hexagonal ReB2 by DFT (PBE) => DOS within ~0.2 eV of EF 0.214 states/eV per atom
Pt3PdGe2Si2 (Pm, No. 6), at 8 GPa by DFT-LDA => DOS within ~0.2 eV of EF 0.232 states/eV per atom
Ti2MnIr (P4/mmm), on the lattice of Ti2MnCo by r2SCAN meta-GGA => DOS within ~0.2 eV of EF 0.172 states/eV per atom
D019 Zr3Al by r2SCAN meta-GGA => DOS within ~0.2 eV of EF 0.809 states/eV per atom
NdMn2Si2 (I4/mmm), +2.25% uniaxial strain along [110], other dimensions held by PBEsol+U => DOS within ~0.2 eV of EF 0.590 states/eV per atom, spin polarisation near the Fermi level -13.40 %, maximum local spin moment 2.953 Bohr magnetons [experimental value: unstrained NdMn2Si2 (I4/mmm): ordered moment = 2.83 μB (for Nd, 1.6 K, neutron diffraction)]
C15 LaNi2 (Fd-3m, No. 227), (001) plane strained biaxially by -1.5% by WC => DOS within ~0.2 eV of EF 0.574 states/eV per atom
FePtNi6 (P4/mmm, No. 123) by r2SCAN meta-GGA => DOS within ~0.2 eV of EF 0.965 states/eV per atom, spin polarisation near the Fermi level -66.96 %, maximum local spin moment 3.105 Bohr magnetons
RbSr3AsSe2 (P4/mmm, No. 123), (001) plane strained biaxially by -1% by r²SCAN+rVV10 => DOS within ~0.2 eV of EF 0.204 states/eV per atom
VPt2Se6 (C2/m) by r²SCAN+rVV10 => DOS within ~0.2 eV of EF 0.346 states/eV per atom, spin polarisation near the Fermi level 45.60 %, maximum local spin moment 1.697 Bohr magnetons
MgAl4 (I4/mmm, No. 139) by DFT (PBE) (remark: doubtful) => DOS within ~0.2 eV of EF 0.391 states/eV per atom
NiCdSb3 (I4mm, No. 107) by DFT (PBEsol) (remark: doubtful) => DOS within ~0.2 eV of EF 0.604 states/eV per atom
ReSTe (P-6m2, No. 187), at 6 GPa by DFT-LDA => DOS within ~0.2 eV of EF 0.805 states/eV per atom
WReS4 (P-6m2, No. 187) by PW91 => DOS within ~0.2 eV of EF 0.582 states/eV per atom
HfZr2TiN4 (Pmm2) by SCAN => DOS within ~0.2 eV of EF 0.275 states/eV per atom
Ni6GeSi2 (P31m, No. 157), with the lattice vectors of Pd6GeSi2 by DFT (PBEsol) (remark: doubtful) => DOS within ~0.2 eV of EF 0.361 states/eV per atom
CrNbN2 (P4/mmm) by DFT (PBEsol) => DOS within ~0.2 eV of EF 0.449 states/eV per atom, ⟨vF⟩ 6.016 10⁵ m/s, spin polarisation near the Fermi level -0.43 %, maximum local spin moment 2.339 Bohr magnetons
Cs2NaCoF6 (Fm-3m), -0.5% uniaxial strain along [111] by DFT (PBE) (remark: doubtful: the average over energy may be far from the value at the Fermi level itself, and can even change the other way) => DOS within ~0.2 eV of EF 0.757 states/eV per atom
LaMn2Ge2 (I4/mmm, No. 139), strained +3.38% in shear between [001] and [100] by DFT (PBE) => DOS within ~0.2 eV of EF 0.670 states/eV per atom, spin polarisation near the Fermi level -31.26 %, maximum local spin moment 2.125 Bohr magnetons, elastic strain energy 5.057 meV atom⁻¹, shearing stress 2.627 GPa [experimental value: LaMn2Ge2 (I4/mmm): ordered moment = 3.13 μB (for Mn, roughly, the total of in-plane spiral and ferromagnetic components, at 28 K, by neutron diffraction, on a powder)]
BaCuInH6 (F-43m, No. 216) by revTPSS => DOS within ~0.2 eV of EF 0.120 states/eV per atom
α-WP2, at 4.5 GPa by r2SCAN meta-GGA => DOS within ~0.2 eV of EF 0.250 states/eV per atom
Si7C (Amm2), -1.2% biaxial strain in the (001) plane by DFT-LDA => DOS within ~0.2 eV of EF 0.092 states/eV per atom
NbWS2Te2, freestanding sheet, -1% in-plane biaxial strain by DFT (PBEsol) => DOS within ~0.2 eV of EF 0.832 states/eV per atom
Cd3Mn2Te5 (R-3m, No. 166), ε_[11-20] = +0.75%, uniaxial by DFT (PBEsol) (remark: not the ground state) => DOS within ~0.2 eV of EF 0.411 states/eV per atom, spin polarisation near the Fermi level 10.29 %, maximum local spin moment 4.085 Bohr magnetons, elastic strain energy 0.274 meV atom⁻¹, longitudinal stress in uniaxial tension (+) or compression (−) 0.486 GPa
Ti2ZrN3 (I4/mmm, No. 139) by DFT (PBE) => DOS within ~0.2 eV of EF 0.374 states/eV per atom